Calculated properties

Calculations on rock-salt HfN (Fm-3m) with LAK yield a volume of 12 Å³/atom. In the lab, it shows a volume of 11.53 Å³/atom (diffraction). With PBE+D3(BJ), we obtain for elpasolite cesium silver indium chloride a volume of 29 Å³/atom. As measured, it has a volume of 28.68 Å³/atom (213 K, diffraction). Calculations on Hf2TiN3 (C2/m, No. 12) (-3% axial strain in the [001] direction) with GGA-PBEsol yield a volume of 11 Å³/atom. Calculations on NaIO2F2 (Cmcm, No. 63) (biaxial ε_∥ = -1.2%, (010) plane) with GGA-PBEsol yield a volume of 15 Å³/atom. Experiment gives unstrained NaIO2F2 (Cmcm) a volume of 15.43 Å³/atom (293 K, diffraction). With MACE-MPA-0 (machine-learned potential), we obtain for Al2H3P3O9 (P63/m, No. 176) a volume of 12 Å³/atom. Experimentally, it has a volume of 11.14 Å³/atom (293 K, diffraction). Calculations on Fe2Pt2Co3 (I4/mmm, No. 139) with GGA-PBE yield a volume of 13 Å³/atom. Calculations on AuSbTeSe (R3m, No. 160) with GGA-PBEsol yield a volume of 24 Å³/atom. Calculations on ordered Mg0.5Zn0.5O (Pmc21, No. 26) (-1.6% axial strain in the [100] direction) with LDA yield a volume of 12 Å³/atom. With SCAN, we obtain for Al2GaAs3 (I-4m2) (+3% biaxial strain in the (110) plane) a volume of 23 Å³/atom. With LDA, we obtain for Ga2AlN3 (Immm) a volume of 9 Å³/atom. Calculations on Li5SbO5 (C2/m, No. 12) with r²SCAN yield a volume of 10 Å³/atom. As measured, it has a volume of 9.64 Å³/atom (diffraction). With GGA-PBE, we obtain for ordered Mg0.5Zn0.5Se (Cm, No. 8) (-1.2% axial strain in the [001] direction) a volume of 26 Å³/atom. With GGA-PBE, we obtain for MnBi (manganese bismuth) (P63/mmc, No. 194) a volume of 23 Å³/atom. Experiment gives it a volume of 24.50 Å³/atom (diffraction). With GGA-PBEsol, we obtain for Cu4Cl3Br (P3m1) (+2.4% uniaxial strain along [1-100]) a volume of 19 Å³/atom. With PET-OMAD-S (machine-learned potential), we obtain for RbCuTiN2 (P-4m2, No. 115) (+1.5% axial strain in the [001] direction) a volume of 16 Å³/atom. With vdW-DF-cx, we obtain for GaBNAs (P-6m2, No. 187) a volume of 16 Å³/atom. With LDA, we obtain for C (Fd-3m) (+2% biaxial strain in the (001) plane) a volume of 6 Å³/atom. Experiment gives unstrained C (Fd-3m) a volume of 5.67 Å³/atom (diffraction). Calculations on rock salt silver chloride (Fm-3m, No. 225) with PBE+D3(BJ) yield a volume of 21 Å³/atom. In the lab, it shows a volume of 21.33 Å³/atom (diffraction). Calculations on Ti3HfCP3 (R3m, No. 160) with PET-MAD-S 1.6 (machine-learned potential) yield a volume of 15 Å³/atom. Calculations on HfSi2 (Fddd) with GGA-PBE yield a volume of 16 Å³/atom. Experimentally, HfSi2 (Cmcm) has a volume of 16.23 Å³/atom (diffraction). With AM05, we obtain for LiNbO3 (lithium niobate) (P4mm, No. 99) a volume of 13 Å³/atom. Experimentally, LiNbO3 (R3c) has a volume of 10.62 Å³/atom (293 K, diffraction). Calculations on ordered MoSi0.5Ge1.5 (Pm, No. 6) with GGA-PBEsol yield a volume of 15 Å³/atom. With AM05, we obtain for KCaZrTaO6 (F-43m, No. 216) a volume of 13 Å³/atom. With PET-OMat-S (machine-learned potential), we obtain for Be4SeS3 (P-43m) a volume of 15 Å³/atom. Calculations on Fe2CoNi2 (R-3m, No. 166) (biaxial ε_∥ = -1.5%, (0001) plane) with MACE-MPA-0 (machine-learned potential) yield a volume of 11 Å³/atom. Calculations on ordered Ga0.75Al0.25As (Amm2, No. 38) (under 2 GPa pressure) with PET-OMat-S (machine-learned potential) yield a volume of 23 Å³/atom. With PET-OMat-S (machine-learned potential), we obtain for Ba3B2N4 (barium nitridoborate) (P212121, No. 19) a volume of 20 Å³/atom. Experimentally, it has a volume of 19.25 Å³/atom (diffraction). Calculations on ZrSiO4 (zirconium silicate) (C2, No. 5) with GGA-PBE yield a volume of 20 Å³/atom. Measurements on ZrSiO4 (I41/amd) find a volume of 10.93 Å³/atom (diffraction). With r²SCAN, we obtain for D023 hafnium trialuminide a volume of 17 Å³/atom. Calculations on 1T-tungsten disulfide (P-3m1, No. 164) (under 1 GPa pressure) with rev-vdW-DF2 yield a volume of 17 Å³/atom. In the lab, WS2 (R3m) at ambient pressure shows a volume of 17.74 Å³/atom (diffraction). With GGA-PBEsol, we obtain for alpha-gallium oxide (R-3c, No. 167) (-2.4% axial strain in the [11-20] direction) a volume of 10 Å³/atom. As measured, unstrained Ga2O3 (C2/m) has a volume of 10.44 Å³/atom (273 K, diffraction). Calculations on BaPbSn2O6 (Amm2, No. 38) with GGA-PBEsol yield a volume of 14 Å³/atom.